Calculated properties

At the SOGGA level, Au$_5$CoNi$_2$ (space group I4/mmm) shows a mean atomic volume of 14.5 Å3/atom.

At the mBEEF level, YPb$_3$ (space group Pm$\bar{3}$m) shows a mean atomic volume of 28.3 Å3/atom. In experiments on it, the volume is 27.89 Å³/atom (diffraction).

According to DD-r²SCANH, Al$_3$SbO$_7$ (space group R3m) (with the lattice vectors of Al$_3$PO$_7$) has a computed band gap of 4.68 eV.

According to vdW-DF-C09, Nb$_3$Al$_2$ (space group P4/mbm) has an electronic density of states near the Fermi level (within about 0.2 eV) of 0.415 states/eV per atom.

According to r2SCAN, TaZr$_3$SnO$_{10}$ (space group R3m) has a ρ of 7.275 g/cm^3, an avg. NN distance r$_{NN}$ of 2.145 Å, a lattice constant a of 3.591 Å, a lattice parameter c of 44.96 Å and a mean distance d$_{avg}$ of the 8 nearest atoms from the Ta site of 2.121 Å.

According to PBEsol, Cr$_2$Ir$_2$Co$_2$GaSi (space group P$\bar{4}$m2) (remark: doubtful) has a MCA energy (positive for easy-axis anisotropy) of -0.029 meV atom⁻¹ and a magnetocrystalline anisotropy constant K (K > 0 for an easy axis) of -0.381 MJ/m³.

According to PBEsol, Hf$_2$Zr$_2$CN$_3$ (space group P3m1) ((0001) biaxial strain, ε = +1.5%) has a mean atomic volume of 12.1 Å3/atom.

At the LDA level, CdMn3Se2Te2 (space group R3m) (at 1.5 GPa) (remark: not the ground state) shows a net magnetic moment μ of 1.83 μB per atom.

According to PBEsol, TlRbLi$_2$Te$_2$ (space group P4mm) has an orientationally averaged effective hole mass (harmonic average) of 0.437 mₑ, a G$_H$ of 5.29 GPa, a Young's modulus (Voigt–Reuss–Hill average) of 14.19 GPa, a stiffness matrix element C11 of 35.16 GPa and a stiffness matrix element C12 of 3.67 GPa.

At the LDA level, W$_2$MoS$_2$Se$_2$Te$_2$ (space group P3m1) ((0001) biaxial strain, ε = +3%) shows an E(ε) − E(0) of 24.94 meV atom⁻¹ and a mean in-plane stress (negative in compression) of 6.128 GPa.

At the rigid-ion Morse (force field) level, kyanite (Al$_2$SiO$_5$) (-2.4% [100] uniaxial strain) shows a mean atomic volume of 9.0 Å3/atom. Experiment gives unstrained Al2SiO5 (P-1) a volume of 9.19 Å³/atom (diffraction).

According to LDA, Ba$_2$Cu$_2$BiAs (space group P$\bar{6}$m2) (P$\bar{6}$m2-type order, 0% pairs of dissimilar atoms) has an electronic density of states near the Fermi level (within about 0.4 eV) of 0.249 states/eV per atom.